DFT results

With MACE-MPA-0 (machine-learned potential), we obtain for ScInNa2O4 (space group No. 164) an atomic volume of 15.2 Å³/atom.

With PET-OMat-S (machine-learned potential), we obtain for ScIn2GaN4 (space group Cmmm) (+1.5% uniaxial strain along [001]) an atomic volume of 12.1 Å³/atom.

As measured, unstrained La2O2S (P-3m1) has a volume of 19.70 Å³/atom (diffraction). Calculations on hexagonal La2O2S (under uniaxial strain of +2.4% in the [0001] direction) with GGA-PBEsol yield an atomic volume of 19.4 Å³/atom.

With MACE-MPA-0 (machine-learned potential), we obtain for TaAlSr2Te6 (space group No. 12) an atomic volume of 31.9 Å³/atom.

With CHGNet 0.3.0 (machine-learned potential), we obtain for GeSi3C6 (space group No. 8) (remark: doubtful: it relaxed to a cell whose proportions differ from the given one's by over 8%) an atomic volume of 9.6 Å³/atom.

As measured, unstrained SnSe2 (P-3m1) has a volume of 25.74 Å³/atom (diffraction). Calculations on 1T-SnSe2 (space group P-3m1) (+1% uniaxial strain along [11-20]) with PBE+D3(BJ) yield an atomic volume of 25.7 Å³/atom.

With GGA-PBEsol, we obtain for TiZrPb2O6 (space group No. 107) (under uniaxial strain of +1.6% in the [001] direction) an atomic volume of 13.4 Å³/atom.

With PET-OMat-S (machine-learned potential), we obtain for chalcopyrite ZnSiAs2 (-3% equibiaxial strain in (001)) an atomic volume of 21.5 Å³/atom.

With r²SCAN, we obtain for WTaO4 (space group No. 65) an atomic volume of 11.4 Å³/atom.

Calculations on B2 MgSc (space group Pm-3m) (+1.6% uniaxial strain along [110]) with PET-MAD-S 1.6 (machine-learned potential) yield an atomic volume of 23.6 Å³/atom.

With GGA-PBEsol, we obtain for Mo2Ti3N5 (space group Immm) an atomic volume of 9.5 Å³/atom.

Measurements on TiSrO3 (Pm-3m) find a volume of 11.91 Å³/atom (diffraction). With PBE+U, we obtain for tausonite (TiSrO3) an atomic volume of 12.4 Å³/atom.